{"compound": "cesium peroxide", "space_group": "F-43m, #216", "system": "1 GPa", "experimental value": "CsO (Immm) at ambient pressure: volume 26.11 Å³/atom (diffraction)", "method": "MACE-MPA-0 (machine-learned potential)", "volume [Å³/atom]": 33.9}
{"compound": "hcp lanthanum", "space_group": "P63/mmc, #194", "system": "-1.2% [11-20] uniaxial strain", "experimental value": "unstrained La (Fm-3m): volume 37.30 Å³/atom (diffraction)", "method": "PET-MAD-S 1.6 (machine-learned potential)", "remark": "doubtful: it relaxed to a cell whose proportions differ from the given one's by over 8%", "volume [Å³/atom]": 36.6}
{"compound": "RuCo3Si8", "space_group": "R-3m, #166", "system": "+2.4% [1-100] uniaxial strain", "method": "PET-OMat-S (machine-learned potential)", "volume [Å³/atom]": 13.5}
{"compound": "Si3GeSn2", "space_group": "Imm2, #44", "system": "+1% (001) biaxial strain", "method": "GFN1-xTB (tight binding)", "volume [Å³/atom]": 25.7}
{"compound": "AuAgSn3", "space_group": "C2, #5", "system": "+1.5% [100] uniaxial strain", "method": "DFT (r2SCAN)", "volume [Å³/atom]": 23.9}
{"compound": "TiTa2W3", "space_group": "P2/m, #10", "system": "-1.2% (100) biaxial strain", "method": "EAM (force field)", "volume [Å³/atom]": 16.5}
{"compound": "ZnTe", "space_group": "P63mc", "system": "+1.5% uniaxial strain along [11-20]", "experimental value": "unstrained ZnTe (F-43m): volume 28.22 Å³/atom (diffraction)", "method": "DFT (PBE)", "volume [Å³/atom]": 30.8}
{"compound": "ordered Ba0.5Sr0.5TiO3", "space_group": "P4/mmm, #123", "method": "PBEsol+U", "volume [Å³/atom]": 12.4}
{"compound": "yttrium niobate", "space_group": "P-4m2, #115", "system": "12 GPa", "experimental value": "YNbO4 (C2/c) at ambient pressure: volume 12.22 Å³/atom (diffraction)", "method": "DFT (PBE)", "volume [Å³/atom]": 11.0}
{"compound": "Tl3ClBr2", "space_group": "P-6m2, #187", "system": "+1.2% (0001) biaxial strain", "method": "PET-MAD-S 1.6 (machine-learned potential)", "volume [Å³/atom]": 36.4}
{"compound": "rock-salt lanthanum antimonide", "space_group": "Fm-3m, #225", "experimental value": "volume 33.93 Å³/atom (diffraction)", "method": "DFT (PBEsol)", "volume [Å³/atom]": 33.6}
{"compound": "LaPt2Si", "space_group": "R-3m, #166", "system": "-1% [11-20] uniaxial strain", "method": "DFT (PBE)", "volume [Å³/atom]": 20.7}
{"compound": "HfSnGe2O8", "space_group": "Cmm2, #35", "system": "-2.4% (010) biaxial strain", "method": "SevenNet-l3i5 (machine-learned potential)", "volume [Å³/atom]": 10.8}
{"compound": "ordered Si0.5Ge0.375Sn0.125", "space_group": "Pm, #6", "system": "-2% (001) biaxial strain", "method": "PET-OMat-S (machine-learned potential)", "volume [Å³/atom]": 22.6}
{"compound": "ordered InSe0.75S0.25", "space_group": "Pm-3m, #221", "system": "-1.5% [111] uniaxial strain", "method": "PET-OMat-S (machine-learned potential)", "volume [Å³/atom]": 25.2}
{"compound": "ScAlO3", "space_group": "Cm", "experimental value": "ScAlO3 (Pnma): volume 9.30 Å³/atom (diffraction)", "method": "vdW-DF2", "volume [Å³/atom]": 11.4}
{"compound": "Ni2Ga2Sn", "space_group": "P-4c2, #116", "method": "DFT (PBE)", "volume [Å³/atom]": 16.2}
{"compound": "Ca2NiH4", "space_group": "Cmmm", "method": "PET-OMat-S (machine-learned potential)", "volume [Å³/atom]": 12.6}
{"compound": "InAlN2", "space_group": "I41/amd", "method": "PET-OMat-S (machine-learned potential)", "volume [Å³/atom]": 10.9}
{"compound": "211 MAX phase Zr2AlC", "system": "-1% (0001) biaxial strain", "method": "DFT (PBEsol)", "volume [Å³/atom]": 16.8}
{"compound": "CdMn4S5", "space_group": "R-3m, #166", "system": "+0.75% (0001) biaxial strain", "method": "MACE-MPA-0 (machine-learned potential)", "volume [Å³/atom]": 18.1}
{"compound": "orthorhombic tridymite (silica)", "space_group": "C2221, #20", "system": "-2% (001) biaxial strain", "experimental value": "unstrained SiO2 (C2221): volume 15.08 Å³/atom (diffraction)", "method": "MACE-MPA-0 (machine-learned potential)", "volume [Å³/atom]": 15.2}
{"compound": "AgPb", "space_group": "Pm-3m, #221", "method": "DFT (PBEsol)", "volume [Å³/atom]": 22.9}
{"compound": "CuPt-ordered GaP0.5As0.5", "system": "+1% [11-20] uniaxial strain", "method": "DFT (PBE)", "volume [Å³/atom]": 22.4}